DFT results

formula & symmetry & functional & calculated E$_g$ [eV] & measured \\
\hline
perovskite potassium magnesium hydride & - & HSE06 hybrid DFT & 3.6 & - \\
SrLa2Si6ON10 & P4bm & HSE06 hybrid DFT & 4.1 & - \\
ScAlO3 & P63/mmc & GW (G0W0@r2SCAN) & 7.1 & - \\
Ba$_2$Cd(BO$_3$)$_2$ & Ccce & r2SCAN0 & 5.8 & - \\
CaB$_2$O$_4$ (calcium metaborate) & Pbcn & r2SCAN meta-GGA & 6.0 & - \\
Mg$_2$FeSbO$_6$ & R3 & r2SCAN+U & 2.8 & - \\
lutetium scandium oxide Lu$_3$ScO$_6$ & Ia$\bar{3}$ & HSE06 hybrid DFT & 5.4 & - \\
tin tungsten oxide Sn$_3$WO$_6$ & P$\bar{1}$ & HSE06 hybrid DFT & 2.8 & - \\
aluminum tungsten oxide Al$_6$WO$_{12}$ & R$\bar{3}$ & HSE06 hybrid DFT & 4.6 & - \\
Ca2CuNiN2 & P42/mnm & r2SCAN meta-GGA & 0.0 & - \\
AgAsSe$_2$ & R$\bar{3}$ & HSE06 with spin-orbit coupling & 1.6 & AgAsSe2 (rocksalt (B1), Fm-3m): band gap 0.9 eV \\
WMoSe$_2$S$_2$ & P$\bar{6}$m2 & evGW0 & 1.1 & WMoSe2S2 (alloy, P63/mmc): optical gap 1.74 eV (nanostructure, UV-Vis absorbance) \\
yttrium molybdenum oxide Y$_2$Mo$_4$O$_{15}$ & P2$_1$/c & HSE06 hybrid DFT & 4.8 & band gap 3.5 eV (monoclinic, powder, UV-vis diffuse reflectance) \\
Ti$_2$NbFe$_2$NiAs$_3$ & I$\bar{4}$m2 & r2SCAN meta-GGA & 0.9 & - \\
Na$_2$GeSi$_3$P$_6$ & C2 & HSE06 hybrid DFT & 1.4 & - \\
lithium magnesium platinum hydride Li$_3$MgPt$_2$H$_{12}$ & P$\bar{4}$m2 & r2SCAN meta-GGA & 0.0 & - \\
potassium lithium silicide KLiSi$_2$ & I4$_1$/acd & r2SCAN meta-GGA & 1.7 & - \\
t-hafnium(IV) oxide & - & G0W0 with spin-orbit coupling & 6.8 & HfO2 (phase not stated): band gap 6.0 eV (gate oxide) \\
Ba$_3$GeO$_4$ & Pmn2$_1$ & HSE06 hybrid DFT & 3.5 & - \\
Sn$_2$O$_3$ (ditin trioxide) & R$\bar{3}$ & HSE06 hybrid DFT & 3.2 & - \\
Hf$_4$AsN$_4$Br$_2$ & R$\bar{3}$m & r2SCAN+rVV10 & 0.0 & - \\
Ag2CuTaTe4 & P-42m & HSE06 hybrid DFT & 1.8 & - \\
bismuth rhodium sulfide BiRhS & P2$_1$3 & HSE06 hybrid DFT & 0.9 & - \\
BaPTe$_3$ & P2$_1$/c & HSE06 hybrid DFT & 1.8 & - \\